DFT results

vdW-DF-cx gives trigonal manganese vanadium selenide MnV3Se8 in P-3m1 a density of states within about 0.4 eV of the Fermi level of 0.676 states/eV per atom, a spin polarisation near the Fermi level of 39.33 % and a largest spin moment on one atom of 2.974 μB. r2SCAN+D3(BJ) gives trigonal zirconium titanium tin telluride ZrTiSnTe6 in P3m1 a density of 6.248 g/cm³, a mean distance to the nearest neighbour of 2.871 Å, a lattice constant a of 3.973 Å, a lattice constant c of 19.90 Å and a mean distance from the Te site to its 3 nearest neighbours of 2.871 Å. DFT-PBEsol gives monoclinic Bi4P2Se3S in Cm a bulk modulus of 40 GPa. DFT-r2SCAN gives tetragonal magnesium zinc oxide Mg2Zn3O5 in I-4m2 a lattice constant a of 3.228 Å, a lattice constant c of 22.72 Å, a density of 4.554 g/cm³, a mean distance to the nearest neighbour of 1.970 Å, a shortest distance from Zn to its first shell of neighbours of 1.976 Å and a longest distance from Zn to its first shell of neighbours of 1.981 Å. EAM (force field) predicts that rhombohedral Co-Pd-Ni compound CoPdNi2 in R3m ((0001) biaxial strain, ε = +2.4%) has an energy relative to the unstrained cell of 11.35 meV/atom and a mean in-plane stress, positive in tension of 5.800 GPa. DFT-PBEsol predicts that tetragonal AgAlSiSe4 in I-4 (uniaxial strain ε = +2% along [001]) has a computed smallest direct gap of 2.010 eV. DFT-HSE06 gives tetragonal copper cadmium gallium selenide CuCd2GaSe4 in I-4 (constrained to the CuCd2GaS4 lattice) (remark: without LO-TO splitting) a highest zone-center phonon of 302 cm⁻¹. DFT-PBEsol predicts that tetragonal MgCu2GeTe4 in I-42m ((001) biaxial strain, ε = +1.5%) (remark: without LO-TO splitting) has a highest zone-center phonon of 248 cm⁻¹. PET-OMat-S (machine-learned potential) predicts that tetragonal Rh-Ir-Al compound Rh4IrAl5 in P4/mmm has a bulk modulus of 197 GPa. DFT-r2SCAN gives monoclinic Tl2In3Br3I2 in C2/m a hole mass (harmonic mean over directions) of 0.388 m_e, a highest zone-centre vibration of the computed cell of 91.53 cm⁻¹ and an energy of mixing from Tl5Br3I2 and In5Br3I2 in the C2/m structure of 0.665 meV/atom. DFT-r2SCAN gives monoclinic Lu2Si2O7 in P21/c a computed smallest direct gap of 5.494 eV. In the lab, Lu2Si2O7 (C2/m) shows an optical gap of 7.15 eV (10 K, exciton peak in synchrotron VUV luminescence excitation). DFT-PBEsol gives tetragonal magnesium zinc oxide Mg6ZnO7 in I4/mmm a birefringence (extraordinary less ordinary index) of -0.019.